First-principles data

## rhombohedral Sn₄P₅N₃ in R3
r2SCAN results
ρ: 5.478 g cm⁻³
average nearest-neighbor distance ⟨d_NN⟩: 2.005 Å
lattice parameter a: 8.378 Å
lattice parameter c: 10.05 Å
mean N NN distance: 1.724 Å
mean P NN distance: 1.874 Å

## Te2O3F2 in P-1, +2% biaxial strain in the (001) plane
rVV10 results
atomic volume: 15.0 Å³/atom

## trigonal BTe in P3̄m1
HSE06+D3 results
remark: without LO-TO splitting
ω_max(Γ): 1011 1/cm

## monoclinic ordered Hf₂Zr₀.₅Ti₀.₅N₂ in P2/m
r2SCAN results
formation enthalpy: -1.58 eV/atom

## rhombohedral RbMgZnBO₃Br₂ in R3, with the lattice vectors of KMgZnBO₃Br₂
HSE06 results
computed electronic band gap: 5.62 eV

## rhombohedral CdPb₃S₃Se in R3m
WC results
computed electronic band gap: 0.43 eV

## tetragonal CaCu₂Zn₂ in I4/mmm
PET-MAD-S 1.6 (machine-learned potential) results
formation enthalpy: -0.19 eV/atom

## rhombohedral NaGaIn₂Br₆ in R3̄
PBEsol results
frequency of the lowest Γ-point optical mode (negative values denote imaginary frequencies): 42.43 1/cm
average high-frequency dielectric constant: 4.774
isotropically averaged refractive index n(λ → ∞): 2.185

## orthorhombic CsMgAgS₂ in Cmme
HISS+SOC results
frequency of the lowest Γ-point optical mode (negative values denote imaginary frequencies): 27.02 1/cm

## K2NbRuO6 in P4/mmm
PBEsol results
remark: doubtful
frequency of the lowest Γ-point optical mode (negative values denote imaginary frequencies): 147.0 1/cm

## tetragonal Ti₂WIn in P4/mmm
vdW-DF3-opt2 results
frequency of the lowest Γ-point optical mode (negative values denote imaginary frequencies): 119.9 1/cm

## trigonal InBPAs in P3m1
LDA results
frequency of the lowest Γ-point optical mode (negative values denote imaginary frequencies): 63.55 1/cm

## tetragonal CsCa₄P₂As in P4/mmm
PBEsol results
conduction-band effective mass: 0.43 m_0

## rhombohedral PbSb₂Te₄ in R3̄m
r2SCAN+rVV10 results
formation enthalpy: -0.23 eV/atom

## tetragonal MoCo in P4/mmm, -1% biaxial strain parallel to (001)
HSE06 results
remark: without LO-TO splitting
ω_max(Γ): 255 1/cm

## monoclinic YBiS₂Se in P2/m
rVV10 results
conduction-band effective mass: 0.32 m_0

## HfMoZrCN2 in Cmcm
PBEsol results
electronic DOS in a window of about ±0.4 eV centered on the Fermi energy: 0.527 states/eV per atom

## monoclinic ordered Ba₀.₂Ca₀.₈Te in C2/m, -4.5% biaxial strain parallel to (001)
PBEsol results
frequency of the lowest Γ-point optical mode (negative values denote imaginary frequencies): 57.79 1/cm
average high-frequency dielectric constant: 7.207
isotropically averaged refractive index n(λ → ∞): 2.684

## hexagonal CaAuBi in P6₃mc, with the lattice vectors of CaAuSb
EV93 results
electronic DOS in a window of about ±0.2 eV centered on the Fermi energy: 0.124 states/eV per atom

## hexagonal Cd₃SeC₃ in P6̄m2, with the lattice vectors of Ca₃SeC₃
HISS results
computed electronic band gap: 0.00 eV

## tetragonal SrZrO₂Se in P4mm
TASK results
computed electronic band gap: 3.36 eV

## tetragonal ZnTaN₂ in I4₁/amd, with the lattice vectors of MgTaN₂
r2SCAN results
electronic DOS in a window of about ±0.2 eV centered on the Fermi energy: 0.215 states/eV per atom

## layered hexagonal MgMoN₂, +1% axial strain in the [0001] direction
r2SCAN+SOC results
atomic volume: 9.7 Å³/atom
experimental value: unstrained MgMoN2 (P63/mmc): volume = 9.68 Å³/atom (298 K, diffraction)

## MgLa2ZrO6 in R3
mBEEF results
atomic volume: 13.3 Å³/atom